| Compound | Symmetry | Case | Theory | Remark | Result | experiment |
|---|---|---|---|---|---|---|
| AlScO$_{3}$ | C2/m | - | MACE-MPA-0+D3(BJ) (machine-learned potential) | - | bulk modulus K 170 GPa | AlScO3 (orthorhombic perovskite, Pnma): bulk modulus 218 GPa (298 K) |
| Zn3SSeTe | #156 | - | r2SCAN | - | computed smallest direct gap 0.812 eV | - |
| ordered Ge$_{1.5}$Si$_{0.5}$C | P3m1 | at 0.5 GPa | r²SCAN+rVV10 | - | computed E$_{gap}$ 0.00 eV | - |
| ordered AlAs$_{0.25}$Sb$_{0.75}$ | I-42m | - | PBEsol | without LO-TO splitting | highest phonon wavenumber at q = 0 (without LO–TO splitting) 347 cm⁻¹ | - |
| ordered In$_{0.5}$Al$_{1.5}$O$_{3}$ | R3 | (0001) biaxial strain, ε = +2.4% | PBE | doubtful | hole effective mass m$_{h}$* harmonically averaged over directions 1.786 m0 | - |
| hexagonal Na$_{3}$Sb | P6$_{3}$/mmc | under biaxial strain of +1.5% in the (0001) plane, other dimensions fixed | PBEsol | without LO-TO splitting | highest phonon wavenumber at q = 0 (without LO–TO splitting) 202 cm⁻¹ | - |
| In$_{2}$Sn$_{3}$O$_{6}$ | I4/mmm | - | r2SCAN | - | hole effective mass m$_{h}$* harmonically averaged over directions 0.665 m0 | - |
| MoW$_{2}$O$_{9}$ | Cmmm | - | MS2 | doubtful: it includes the strain energy of another functional's geometry | enthalpy of formation -2.07 eV atom⁻¹ | - |
| Sc$_{2}$InBN$_{4}$ | Cm | - | PBEsol | - | atomic volume 12.3 A^3/atom | - |
| ordered K$_{0.5}$Na$_{0.5}$GaO$_{2}$ | P-1 | - | PBEsol | - | conduction-band effective mass 0.30 m0 | - |
| TiPbO$_{3}$ | R32 | - | PBE | without LO-TO splitting | highest phonon wavenumber at q = 0 (without LO–TO splitting) 682 cm⁻¹ | TiPbO3 (tetragonal perovskite, P4mm): highest zone-centre phonon 626.8 cm⁻¹ (ceramic, 300 K, unpolarised Raman) |
| Al$_{4}$Au$_{4}$HfBa | P4mm | - | PBE | - | DOS near E$_{F}$ (about ±0.2 eV) 0.498 states/eV per atom | - |
| AlAg | Pmmn | (010) biaxial strain, ε = +1.2% | r2SCAN | doubtful: it includes the strain energy of another functional's geometry | strain energy E$_{s}$ 4.690 meV per atom | - |
| tetragonal HfO$_{2}$ | - | under biaxial strain of +2% in the (110) plane, other dimensions fixed | GW (G₀W₀@PBE) | - | computed smallest direct gap 6.348 eV | unstrained HfO2 (monoclinic, P21/c): smallest direct gap 5.61 eV (powder, 300 K, diffuse reflectance) |
| rock salt RbI | Fm-3m | at 1 GPa | MS2 | - | atomic volume 47.3 A^3/atom | RbI (Fm-3m) at ambient pressure: volume 49.21 Å³/atom (diffraction) |
| ordered In$_{0.25}$Ga$_{0.75}$P$_{0.25}$As$_{0.75}$ | Pm | - | HSE06@PBE | - | computed E$_{gap}$ 0.88 eV | - |
| Ta$_{4}$HfC$_{5}$ | Immm | under uniaxial strain of -0.5% in the [001] direction | r2SCAN | - | longest C–X distance (X = first-shell neighbor) 2.271 Å; ⟨ε$_{⊥}$⟩ 0.116 % | - |
| ordered InTe$_{0.5}$Se$_{0.25}$S$_{0.25}$ | P3m1 | under biaxial strain of +1.5% in the (0001) plane, other dimensions fixed | r2SCAN | - | computed E$_{gap}$ 0.46 eV | - |
| MoAl2 | P4/mmm | +0.75% biaxial strain in the (001) plane | PBE | without LO-TO splitting | highest phonon wavenumber at q = 0 (without LO–TO splitting) 361 cm⁻¹ | - |
| ordered Cd$_{0.25}$Hg$_{0.25}$Zn$_{0.5}$S | P3m1 | - | PET-MAD-S 1.6 (machine-learned potential) | - | bulk modulus K 65 GPa | - |
| hexagonal BN | - | under uniaxial strain of +1.6% in the [1-100] direction | rev-vdW-DF2 | - | computed E$_{gap}$ 3.42 eV | unstrained BN (hexagonal, P63/mmc): band gap 6.0 eV (direct) |
| Co$_{3}$Ca$_{4}$F$_{14}$ | P-62m | - | r2SCAN | - | net magnetic moment μ 0.14 μB/atom | - |
| FeCuI$_{4}$ | Cm | (001) biaxial strain, ε = -1.5% | LDA | - | atomic volume 27.0 A^3/atom | - |
| ordered Mg$_{0.5}$Zn$_{0.5}$H$_{2}$O$_{2}$ | P2/m | (100) biaxial strain, ε = -1.2% | PBE+D3(BJ) | without LO-TO splitting | highest phonon wavenumber at q = 0 (without LO–TO splitting) 3726 cm⁻¹ | - |
| ordered SnReS$_{3.5}$Se$_{0.5}$ | Pm | - | PBE | - | DOS near E$_{F}$ (about ±0.4 eV) 0.365 states/eV per atom | - |
| SnZnSc$_{2}$O$_{6}$ | P-6m2 | - | MACE-MPA-0 (machine-learned potential) | - | enthalpy of formation -2.49 eV atom⁻¹ | - |
| WTaC$_{2}$ | P4/mmm | (001) biaxial strain, ε = +1.2% | PBE | doubtful | strain energy E$_{s}$ 7.761 meV per atom | - |
| S | P3$_{1}$21 | - | PET-OMAD-S+D3(BJ) (machine-learned potential) | doubtful: it relaxed to a cell whose proportions differ from the given one's by over 8% | minimum optical phonon frequency ω$_{min}$ at the Γ point (imaginary modes negative) 180.8 cm⁻¹ | - |
| In$_{3}$Ni$_{2}$ | P-3m1 | - | r2SCAN | - | DOS near E$_{F}$ (about ±0.2 eV) 0.307 states/eV per atom | - |
| ordered ZrGe$_{0.5}$Si$_{0.5}$O$_{4}$ | P-4m2 | (100) biaxial strain, ε = +3% | rigid-ion Morse (force field) | - | strain energy E$_{s}$ 16.41 meV per atom; half-trace of the in-plane stress tensor (compression negative) 3.586 GPa | - |
| In2AlGaP3As | Pmm2 | - | PBE | - | computed smallest direct gap 0.829 eV | - |
| orthorhombic AuTe2I | Pmma | strained +3% in shear between [010] and [100] | PBEsol | - | strain energy E$_{s}$ 0.496 meV per atom; shear stress 0.174 GPa | - |